Calculated properties

1. Ta2BP (P6_3/mmc, hexagonal): r2SCAN lattice parameter a 3.336 angstrom, cell parameter along the c axis 11.59 angstrom, density ρ 12.00 g/cc, mean distance to the closest neighbouring atom 2.347 angstrom
2. SnGaSe (C2/m, monoclinic): rVV10 density ρ 4.979 g/cc, mean distance to the closest neighbouring atom 2.635 angstrom, mean Sn–neighbor distance (4 nearest neighbors) 2.752 angstrom
3. YKS2 (R-3m, rhombohedral), biaxially strained by -1% in the (11-20) plane: PET-OMAD-S (machine-learned potential) V/N 25 Å³ per atom [measured: unstrained YKS2 (R-3m): volume = 25.54 Å³/atom (293 K, diffraction)]
4. AuPd3 (I4/mmm, tetragonal): PBEsol phonon-limited in-plane resistivity ρ_ab at 300 K 9.035 uOhm cm, phonon-limited resistivity along the c axis at 300 K 12.66 uOhm cm, e-ph coupling constant 0.238, mean free path of electrons at 300 K 12.49 nm
5. CsBr2 (C2/m): HSE06 calculated energy band gap 3.2 eV
6. Cd2CaSr (Fm-3m, cubic), in the SrCaAg2 lattice: r2SCAN minimum optical phonon frequency ω_min at the Γ point (imaginary modes negative) 70.19 cm⁻¹, e-ph coupling constant 0.358, mean free path of electrons at 300 K 8.150 nm
7. LiAgK2TeSe (I2_12_12_1, orthorhombic): HSE06 (remark: doubtful) hole effective mass (harmonic mean over directions) 0.527 m_e
8. Nb3Ta2Ti (P4/mmm, tetragonal): HISS calculated energy band gap 0.0 eV
9. Ga3Sc2N5 (Imm2, orthorhombic), in the Sc2Al3N5 lattice: TPSSh calculated minimum direct band gap 3.298 eV
10. ZrSc2CaO6 (R3, rhombohedral), at a pressure of 5 GPa: r2SCAN+D3(BJ) minimum optical phonon frequency ω_min at the Γ point (imaginary modes negative) 187.2 cm⁻¹, mean electronic dielectric constant ε_∞ 4.197, static refractive index n(0) averaged over directions 2.049, Δn (n_e − n_o) -0.073
11. GaSb3N3As (P3m1, trigonal): HSE06 (remark: doubtful: the cell is unstable against strain in DFT) elastic stiffness constant C11 43.57 GPa, elastic stiffness constant C12 10.71 GPa, elastic stiffness constant C13 8.39 GPa, elastic stiffness constant C33 10.77 GPa, elastic stiffness constant C44 -4.34 GPa
12. Cu4PtTi (F-43m, cubic), applied [110]–[001] shear of +1.5%: EAM (force field) (remark: without LO-TO splitting) ω_max(Γ) 409 cm⁻¹